DFT results

Calculations on Al$_2$O$_3$ (alumina) in R-3, no. 148 with DFT (PBE) yield a calculated largest energy gap near the Fermi level of 5.886 eV and a calculated energy of the lowest unoccupied state relative to the highest occupied state of 5.886 eV. When Al2O3 (phase not stated) is measured, the band gap is 8.9 eV. Calculations on Br substituting for S (site 2 of 2) in AlPS4 in P222 (1 in 16) with PBE+D3(BJ) yield a calculated largest energy gap near the Fermi level of 1.546 eV and a calculated energy of the lowest unoccupied state relative to the highest occupied state of 0.483 eV. Calculations on WSSe in P-6m2, no. 187 with DFT-LDA yield a calculated largest energy gap near the Fermi level of 0.828 eV and a calculated energy of the lowest unoccupied state relative to the highest occupied state of 0.828 eV. Experiment gives WSSe (P3m1) an optical gap of 1.89 eV (film, 1 layer, 4 K, reflectance contrast and photoluminescence). Calculations on beta-beryllium oxide with SCAN yield a calculated largest energy gap near the Fermi level of 8.014 eV and a calculated energy of the lowest unoccupied state relative to the highest occupied state of 8.014 eV. In the lab, BeO (wurtzite, P63mc) shows a band gap of 10.5 eV (approximate value). Calculations on a neutral O-site vacancy (site 4 of 8) in TiZr$_2$HfO$_8$ in Pm, no. 6 (24-atom host supercell) with HSE06 hybrid DFT yield a calculated largest energy gap near the Fermi level of 2.597 eV and a calculated energy of the lowest unoccupied state relative to the highest occupied state of 1.103 eV. With HSE06@PBE, we obtain for a neutral S-on-Te antisite defect in Mo$_2$SSe$_2$Te in P3m1, no. 156 (24-atom host supercell) a calculated largest energy gap near the Fermi level of 1.031 eV and a calculated energy of the lowest unoccupied state relative to the highest occupied state of 1.031 eV. Calculations on B substituting for Si in α-cristobalite SiO2 in P41212 (1 in 8) with DFT (PBEsol) yield a calculated largest energy gap near the Fermi level of 6.738 eV and a calculated energy of the lowest unoccupied state relative to the highest occupied state of 0.182 eV. Experiment gives undoped SiO2 (quartz, P3121) a band gap of 9.0 eV (approximate). With HSE06@PBE, we obtain for a neutral Mg-site vacancy (site 6 of 6) in Mg$_2$SSe in Cm, no. 8 (36-atom host supercell) a calculated largest energy gap near the Fermi level of 2.482 eV and a calculated energy of the lowest unoccupied state relative to the highest occupied state of 2.482 eV.